At the DFT-r2SCAN level, ZnSc6S4 (C2/m) shows a volume of 19.2 Å³ per atom.
At the DFT-r2SCAN level, cubic mercury cadmium telluride Hg₃CdTe₄ (P4̄3m) shows a free path beyond which half of the heat is carried at 300 K by the Boltzmann equation in r2SCAN of 19.9 nm, a share of the heat-carrying phonons' scattering that is by four-phonon collisions at 300 K by the Boltzmann equation in r2SCAN of 43.7 % and a rise in the lattice thermal conductivity in r2SCAN at 300 K with one isotope of each element of 0.2 %.
According to r²SCAN, for the best-conducting or the mean polarisation, NiInSb (F-43m) (wavelength: 633, thickness: 10) (remark: above a zero of ε1 at 0.82 eV that is too damped to count) has an energy of the lowest plasmon for the best-conducting or the mean polarisation of 14.68 eV.
At the Boltzmann equation in PBEsol level, tetragonal copper mercury aluminum sulfide CuHg₂AlS₄ (I4̄) (temperature: 300) shows a mean lattice thermal conductivity at 300 K by the Boltzmann equation in PBEsol of 1.25 W/(m K), a lattice thermal conductivity in its worst direction at 300 K by the Boltzmann equation in PBEsol of 1.16 W/(m K), a ratio of the best direction's lattice thermal conductivity to the worst's at 300 K by the Boltzmann equation in PBEsol of 1.12, a mean width of the phonons, as a share of their frequency, at 300 K by the Boltzmann equation in PBEsol of 3.45 % and a share of the lattice thermal conductivity that is tunnelling between modes at 300 K by the Boltzmann equation in PBEsol of 7.34 %.
According to r²SCAN+rVV10, for the best-conducting or the mean polarisation, Bi3In3Se8 (R-3m) (remark: above a zero of ε1 at 0.98 eV that is too damped to count) has an energy of the lowest plasmon for the best-conducting or the mean polarisation of 14.81 eV.
According to r²SCAN+rVV10, kesterite-type ZnAg₂GeS₄ has a lattice thermal conductivity in its best direction at 300 K by the Boltzmann equation in r2SCAN of 0.72 W/(m K).
At the r²SCAN+rVV10 level, triclinic bismuth vanadium oxide Bi₃VO₇ (P1̄) shows a largest acousto-optic figure of merit for longitudinal sound of 78.40 10⁻¹⁵ s³/kg, a largest Brillouin figure n⁷p²/ρv of 965.8 10⁻⁹ m² s/kg, a change of the mean refractive index with pressure of 26.99 10⁻³ per GPa and a largest stress-optic coefficient of 21.45 per TPa.
At the DFT-r2SCAN level, V2AlB6 (P6/mmm) shows a transmittance of daylight through a film 10 nm thick of 19 %, a reflectance at 633 nm of 52 %, a contrast of the reflectance between polarisations at 633 nm of 16 points, a mean ε2 of the transitions between bands from 800 to 2500 nm of 38.4, a mean absorption of a small sphere in water from 700 to 1350 nm of 5.7 μm² per μm³ and a mean absorption of a small sphere in water from 400 to 700 nm of 15.5 μm² per μm³.
At the r²SCANh, of the electrons alone, at long wavelengths level, NaTlS2 (Pna21) shows a birefringence of 0.075 and a refractive index of 2.200.
At the DFT-r2SCAN level, a (011̄8)-oriented surface of rhombohedral intermetallic Sc₂ZrCo₉ (R3̄m) shows a work function of 4.07 eV.
At the DFT-r2SCAN level, a (120)-oriented surface of wurtz-stannite GaCd₂AgS₄ shows a surface energy of 0.39 J/m².
According to DFT-r2SCAN, a (112)-oriented surface of tetragonal NbBO₄ (I4₁/amd) has a surface energy of 0.97 J/m².
According to DFT-r2SCAN, a (211)-oriented surface of CsCl-type PtSc has a work function of 3.41 eV.
According to a photodiode's simulation (drift-diffusion, with HSE06's gap and AMSET on r²SCAN's bands), bromellite (beryllium monoxide) (remark: for evenly absorbed light, since the calculation absorbs none) has a photodiode bandwidth of 14.53 GHz and a saturation current density of 2709.6 A/cm².
At the Boltzmann equation in the hybrid HSE06 level, alpha-BIBO shows a share of the lattice thermal conductivity that is tunnelling between modes at 300 K by the Boltzmann equation in HSE06 of 6.99 %, a ratio of the best direction's lattice thermal conductivity to the worst's at 300 K by the Boltzmann equation in HSE06 of 4.34, a lattice thermal conductivity in its worst direction at 300 K by the Boltzmann equation in HSE06 of 1.50 W/(m K), a mean width of the phonons, as a share of their frequency, in HSE06 at 300 K of 4.6 % and a mean lattice thermal conductivity in HSE06 at 300 K of 3.71 W/(m K).
At the DFT-r2SCAN level, DyCoSn (Pnma) shows a shear modulus of 50 GPa and a Young's modulus of 124 GPa.
According to r²SCAN+rVV10, SrSe (F-43m) has a bulk modulus of 31 GPa. When SrSe (NaCl type, Fm-3m) is measured, the bulk modulus is 43 GPa (mean cation polyhedral modulus, equals crystal's by symmetry).
According to DFT-PBEsol, rhombohedral yttrium hafnium nitride YHf₃N₄ (R3̄m) has a volume of 12.0 Å³ per atom.
At the DFT-r2SCAN level, orthorhombic sodium copper zirconium sulfide NaCuZrS₃ (Pnma) shows a magnetic moment of 0.00 μB per atom.
According to r²SCAN+rVV10, the (103) surface of Pd7InAs2 (I4/mmm) has a work function of 4.54 eV.
According to DD-r²SCANH with spin-orbit coupling, Ag2MgSiTe4 (I-4) has an excess of the least direct gap over the band gap by DD-r2SCANH of 0.00 eV.
According to r²SCAN+U, tetragonal erbium vanadate (I4₁/amd) (remark: 4f moments left out) has a magnetic moment of 0.00 μB per atom.
At the Meep, on r²SCAN level, cubic intermetallic LiPd₆In₈ (Pm3̄m) shows a wire-grid extinction ratio at 365 nm of 18.8 dB and a wire-grid transmittance at 365 nm of 63 %.
At the DFT-HSE06 level, Ba3Lu4O9 (R32) shows a calculated band gap of 4.70 eV. Experimentally, Ba3Lu4O9 (R3) has a band gap of 5.64 eV (powder, diffuse reflectance).